DFT results

compound; space group; system; method; calculated band gap [eV]; experimental value
In2B2SbP3; Fmm2, No. 42; -; hybrid DFT (HSE06); 0.00; -
ordered Mg0.25Zn0.75O; Cc, No. 9; biaxially strained by -3% in the (001) plane, cell otherwise fixed; DFT (PBEsol); 1.35; Mg0.25Zn0.75O (alloy, wurtzite, P63mc): band gap 3.8 eV (film, 300 K, optical absorption)
ordered Ba0.5Ca0.5SnO3; Imm2, No. 44; -; DFT (PBE); 1.44; -
ScGaAlInO6; R3, No. 146; +1.5% [0001] uniaxial strain; GW (G0W0@PBEsol); 5.08; -
ZnP3; R-3m; -; DFT (r2SCAN); 0.00; -
AlB3N4; Pmm2; -; HSE06@PBE; 4.14; -
Cs2ZrI6; Fm-3m, No. 225; +0.8% (001) biaxial strain; DFT (LDA); 1.46; -
Hf6C5; C2/m; on the lattice of Nb6C5; DFT (PBE); 0.00; -
PdAuSn8; C222, No. 21; biaxially strained by +3% in the (100) plane, cell otherwise fixed; WC; 0.00; -
Cs2SiF6; Fm-3m, No. 225; in the unit cell of Rb2SiF6; HSE06@PBE; 9.82; -
SrCoOSe; Cmcm, No. 63; -; DFT (PBEsol); 0.00; -
Hf2ZrSiO8; Cm, No. 8; P = 7.5 GPa; HSE06@PBE; 5.46; -